Calculations on Mg2ZnSn3O6 [Cm, monoclinic] with MACE-MPA-0 (machine-learned potential) yield a bulk modulus of 76 GPa. Calculations on MoAs2 [C2/m, monoclinic] (biaxial ε∥ = +3.6%, (001) plane) with r2SCAN yield a lattice constant a of 9.398 Å, a lattice constant b of 3.446 Å, a lattice constant c of 7.650 Å, a density of 7.637 g/cm³, a mean distance to the nearest neighbour of 2.603 Å and a shortest distance from As to its first shell of neighbours of 2.537 Å. As measured, MoAs2 (monoclinic, C2/m) has a = 9.064, c = 7.718 Å (single crystal, X-ray diffraction, on the paper's own axes). Calculations on CdI2-type SnSe2 with r²SCAN+rVV10 (remark: doubtful: it includes the strain energy of another functional's geometry) yield an energy relative to the P21/c structure of -92.20 meV/atom. Calculations on NiSn2 [Fmmm, orthorhombic] with SevenNet-0 (machine-learned potential) yield a formation energy of -0.17 eV per atom.